Calculated properties

- Cr5Te8 [P-3m1], at 2 GPa: GGA-PBE magnetic moment 1.09 μB per atom; vs experiment: CrTe1.6 (alloy, C2/m) at ambient pressure: saturation moment per atom 0.9231 μB (saturation magnetization)
- RbPtVF6 [Imma, #74]: r²SCAN magnetic moment 0.00 μB per atom
- CrSbO3 [R3c, #161]: r²SCAN magnetic moment 0.60 μB per atom
- K2Ni3Si5O14 [P-1]: PBE+U magnetic moment 0.25 μB per atom
- ReTe2 [Pa-3], +1.6% biaxial strain in the (110) plane: GGA-PBE magnetic moment 0.26 μB per atom
- WV3Se6Te2 [P3m1, #156], fixed WMo3Se6Te2 cell: GGA-PBE magnetic moment 0.23 μB per atom
- SrCaFeNbO6 [F-43m, #216]: revTPSS (remark: doubtful: the run may have ended in a false, metastable or unconverged electronic or spin state) magnetic moment 0.26 μB per atom
- CoI2 (cobalt(II) iodide) [P-3m1, #164]: LDA (VWN) magnetic moment 0.33 μB per atom
- Mn2AuIn [P4/mmm, #123]: r²SCAN magnetic moment 0.00 μB per atom
- MnCoPdNi [Pmmm, #47]: WC magnetic moment 1.47 μB per atom
- TiMoCo2Al4 [Pmm2]: GGA-PBE magnetic moment 0.23 μB per atom
- Bi2FeAlO6 [P4/mmm, #123], 6 GPa: r²SCAN magnetic moment 0.22 μB per atom
- NaSrV2O6 [P4/mmm, #123]: PBE+U magnetic moment 0.10 μB per atom
- Mn3Al [I4/mmm], +2% biaxial strain in the (001) plane: optB86b-vdW magnetic moment 0.27 μB per atom
- RbGd3F10 [Fm-3m, #225]: PBE+U magnetic moment 1.50 μB per atom
- BaSrZrRuO6 [Pmmm, #47]: GGA-PBE magnetic moment 0.20 μB per atom